Simulation summary

Formula & Space group & Case & Theory & Remark & Result & expt. \\
\hline
In$_{2}$Ga$_{5}$N$_{7}$ & I$\bar{4}$m2 & - & DFT-PBEsol & without LO-TO splitting & highest Γ-point phonon frequency 667 cm⁻¹ & - \\
ScYPtGa & Amm2 & - & WC & - & atomic volume 20.5 A^3/atom & - \\
Ba$_{2}$HgO$_{2}$Cl$_{2}$ & C2/m & at the lattice parameters of Sr$_{2}$HgO$_{2}$Cl$_{2}$ & evGW@r2SCAN & - & calculated band gap E$_{g}$ 6.43 eV & - \\
K$_{2}$Li$_{2}$ZrSe$_{4}$ & C222 & - & DFT (r2SCAN) & - & static ε$_{r}$ 11.3 & - \\
KIF$_{2}$ & P6$_{3}$/mmc & - & DFT-PBEsol & - & m$_{e}$* 0.83 mₑ & - \\
NbIr$_{4}$ & I4/m & - & HISS & - & lowest zone-center optical phonon frequency (negative if imaginary) 107.3 cm⁻¹ & - \\
Fe$_{2}$NiB$_{2}$ & P2/m & - & MGGAC & - & DOS within ~0.4 eV of E$_{F}$ 0.610 states/eV per atom; degree of spin polarisation around E$_{F}$ -44.90 %; maximum local spin moment 2.560 Bohr magnetons & - \\
BeAg2GeS4 & I-42m & - & DFT (LDA) & - & C13 72.63 GPa; C33 135.1 GPa; C44 37.26 GPa; ν (Hill average) 0.345; longitudinal wave velocity of the polycrystalline aggregate 5.023 km/s; polycrystalline transverse sound velocity 2.443 km/s & - \\
ZrCo$_{2}$Sn & I4/mmm & - & r2SCAN+rVV10 & - & DOS within ~0.4 eV of E$_{F}$ 0.291 states/eV per atom; degree of spin polarisation around E$_{F}$ 37.98 %; maximum local spin moment 1.236 Bohr magnetons & - \\
CaAuCu$_{4}$ & F$\bar{4}$3m & - & vdW-DF2 & - & DOS within ~0.2 eV of E$_{F}$ 0.459 states/eV per atom & - \\
HfTa$_{3}$Pd$_{2}$Si$_{4}$ & Cm & - & hybrid DFT (HSE06) & - & atomic volume 15.3 A^3/atom & - \\
N & Immm & under 1.5 GPa pressure & r2SCAN+D3(BJ) & - & atomic volume 16.3 A^3/atom & - \\
Te$_{2}$P$_{2}$Se & R$\bar{3}$m & - & PBEsol+D3 & - & C33 60.97 GPa; C44 29.98 GPa; ν (Hill average) 0.233 & - \\
GaAl$_{2}$PN$_{2}$ & P3m1 & - & hybrid DFT (HSE06) & - & calculated band gap E$_{g}$ 0.00 eV & - \\
CaHP & Pnma & - & DFT (r2SCAN) & - & volumetric mass density 2.247 g/cm3; mean NN distance 1.816 Å; lattice parameter a 7.995 Å; b 4.437 Å; lattice parameter c 6.006 Å; mean radius of the first coordination shell around the phosphorus site 1.437 Å & - \\
Cs$_{2}$MgH$_{4}$ & I4/mmm & - & MACE-MPA-0 (machine-learned potential) & - & atomic volume 19.5 A^3/atom & Cs2MgH4 (Pnma): volume = 23.59 Å³/atom (diffraction) \\
Rb$_{2}$CaCl$_{2}$I$_{2}$ & I4/mmm & - & DFT (r2SCAN) & - & static ε$_{r}$ 7.0 & - \\
Gd$_{2}$Si$_{2}$O$_{7}$ & C2/m & - & DFT (r2SCAN) & - & atomic volume 13.5 A^3/atom & Gd2Si2O7 (P-1): volume = 12.29 Å³/atom (diffraction) \\
Na2SiTeO6 & R3 & - & DFT (r2SCAN) & - & atomic volume 11.4 A^3/atom & - \\
CaIn4Sb2 & C2/m & - & HSE12 & - & atomic volume 27.5 A^3/atom & - \\
Mg$_{3}$Nb$_{2}$O$_{8}$ & C2/m & - & hybrid DFT (HSE06) & - & formation energy per atom -2.80 eV atom⁻¹ & - \\
ordered PtSe$_{0.5}$S$_{0.5}$ & Fmmm & - & hybrid DFT (HSE06) & - & lowest zone-center optical phonon frequency (negative if imaginary) 84.03 cm⁻¹ & - \\
KNaTeBr$_{2}$Cl$_{4}$ & C2 & - & hybrid DFT (HSE06) & - & calculated band gap E$_{g}$ 3.45 eV & - \\
K$_{3}$WS$_{4}$ & I$\bar{4}$3m & - & DFT (r2SCAN) & - & lattice parameter a 7.695 Å; volumetric mass density 3.130 g/cm3; mean NN distance 2.579 Å; mean separation ⟨d⟩ between potassium and its 4 closest neighbors 3.142 Å & - \\
Cu$_{2}$ZnSnS$_{2}$Se$_{2}$ & Fmm2 & - & DFT (r2SCAN) & - & lattice parameter a 7.794 Å; b 7.878 Å; lattice parameter c 11.15 Å; volumetric mass density 5.173 g/cm3; mean NN distance 2.352 Å; mean separation ⟨d⟩ between selenium and its 4 closest neighbors 2.466 Å & - \\
Sc$_{3}$As$_{2}$S & Immm & under 10 GPa pressure & DFT (r2SCAN) & - & maximum first-shell Sc–neighbour separation r$_{max}$ 2.628 Å; volumetric strain -8.421 % & - \\
1T-ZrTe$_{2}$ & P$\bar{3}$m1 & - & r2SCAN+D3(BJ) & - & atomic volume 30.7 A^3/atom & - \\
CdAu$_{2}$Al & P4/mmm & - & hybrid DFT (HSE06) & - & calculated band gap E$_{g}$ 0.00 eV & - \\
GaAl2P3 & P3m1 & at 8 GPa & DFT (r2SCAN) & - & lattice parameter a 3.769 Å; lattice parameter c 9.227 Å; volumetric mass density 3.169 g/cm3; mean NN distance 2.307 Å; shortest P–X distance (X in the first shell) 2.306 Å; maximum first-shell P–neighbour separation r$_{max}$ 2.312 Å & - \\
ScBi$_{2}$AsSe$_{4}$Te$_{2}$ & Cm & - & rVV10 & - & atomic volume 29.2 A^3/atom & - \\
W$_{7}$Cu & C2/m & at the lattice parameters of W$_{7}$Ag & DFT (r2SCAN) & - & mean NN distance 2.729 Å; avg. NN distance at the Cu site (14 neighbors) 2.931 Å & - \\
BiGaO$_{3}$ & Cm & under 12 GPa pressure & DFT (r2SCAN) & doubtful: the cell may not be fully relaxed & lowest zone-center optical phonon frequency (negative if imaginary) 25.18 cm⁻¹; orientationally averaged electronic relative permittivity ε$_{r}$,∞ 5.526 & - \\